First-principles data

- CoNi2RhAl4 (space group Pmmm): DFT-r2SCAN crystallographic density D_x 6.674 g cm⁻³, average nearest-neighbour interatomic distance 2.481 Å, lattice parameter along the a axis 2.882 Å, lattice constant b 5.769 Å, unit-cell parameter c 5.793 Å, mean distance d_avg of the 14 nearest atoms from the Rh site 2.690 Å
- InOPSe2Te (space group P1, triclinic): DFT-PBEsol static dielectric constant 11.9
- GaHfRh2 (space group I4/mmm, tetragonal): DFT-r2SCAN ρλ along the c-axis 5.886 10⁻¹⁶ Ω m²
- AgGaSe2 (space group P-4m2, tetragonal), under uniaxial strain of +1.6% in the [110] direction: MS0 cell volume per atom 24.9 Å³ per atom; vs expt.: unstrained AgGaSe2 (I-42d): volume = 24.42 Å³/atom (diffraction)
- ellisite (AsS3Tl3), lattice fixed to that of Tl3SbS3: DFT-HSE06 theoretical direct band gap 2.011 eV
- GdAu2Si2 (space group I4/mmm): DFT-HSE06 DOS within ~0.2 eV of E_F 0.197 states/eV per atom, spin polarisation of the electronic states near the Fermi level -1.53 %, highest spin magnetic moment among all atomic sites 7.091 μB
- AgF6Ta (space group P4_2/mcm, tetragonal): DFT-r2SCAN lattice parameter along the a axis 5.009 Å, unit-cell parameter c 9.375 Å, crystallographic density D_x 5.688 g cm⁻³, average nearest-neighbour interatomic distance 1.970 Å; vs expt.: a = 4.995 Å (single crystal, single-crystal X-ray diffraction)
- AlNbO4 (space group Pnc2), +2.4% uniaxial strain along [100]: TM cell volume per atom 10.2 Å³ per atom